With r2SCAN, we obtain for Sr2CuO3 (Immm) a θ_D from elastic constants of 452.6 K. Experiment gives it a Debye temperature of 470.8 K (calorimetric, relaxation calorimetry).
Calculations on Mg2ZnCdHf2O8 (Imm2) (on the lattice of Mg2ZnCdPt2O8) with r2SCAN (remark: without LO-TO splitting) yield a highest Γ-point phonon frequency of 740 1/cm.
Calculations on cubic Zr₂MoAu (Fm-3m) with HISS yield a near-Fermi-level density of states (DOS, window half-width ≈ 0.2 eV) of 0.714 states/eV per atom and a ⟨v_F⟩ of 4.091 10⁵ m/s.
Calculations on A15 V3Si (Pm-3n) (-3% uniaxial strain along [110]) with PET-MAD-S 1.6 (machine-learned potential) yield a V/N of 12.7 Å3/atom. In experiments on unstrained V3Si (Pm-3n), the volume is 13.30 Å³/atom (diffraction).
With PBEsol, we obtain for orthorhombic MnCoPtNi (Pmmm) (+0.75% (001) biaxial strain) a magnetic moment per atom of 1.10 Bohr magnetons per atom.
Calculations on cubic Mg₃GaN (Pm-3m) with PBEsol yield an intraband plasma frequency ω_p (isotropic average) of 4.842 eV, a ρ_0λ averaged over transport directions of 15.10 10⁻¹⁶ Ω m², a ν_H of 0.216, a longitudinal sound speed in the polycrystalline material of 6.652 km/s, a shear sound speed (polycrystalline) of 4.003 km/s and a θ_D from elastic constants of 528.8 K.
With PBEsol, we obtain for tetragonal Al₄AsTe₃ (I4/mmm) a V/N of 22.6 Å3/atom.
With PBE0, we obtain for orthorhombic ordered Ga₀.₆Al₀.₄P₀.₆Sb₀.₄ (Imm2) (-1% (001) biaxial strain) a theoretical smallest valence-to-conduction band gap at the same k-point of 1.749 eV.
With rev-vdW-DF2, we obtain for AgZn2AlTe4 (I-42m) (remark: without LO-TO splitting) a highest Γ-point phonon frequency of 295 1/cm.
Calculations on orthorhombic KTlInBr₃ (Imm2) with r2SCAN yield a largest normal-mode wavenumber at the simulation cell's Brillouin-zone center of 126.5 1/cm and an alloy formation enthalpy from the Immm parent compounds KTl₂Br₃ and KIn₂Br₃ of 0.051 meV/atom.
With PET-OMAD-S (machine-learned potential), we obtain for tetragonal Ti₈Mo₂NiPt (I4/mmm) (+0.75% (100) biaxial strain) (remark: without LO-TO splitting) a highest Γ-point phonon frequency of 278 1/cm.
With r2SCAN, we obtain for AlIn3GeO8 (Cm) a hole eff. mass (directional harmonic avg.) of 1.728 mₑ.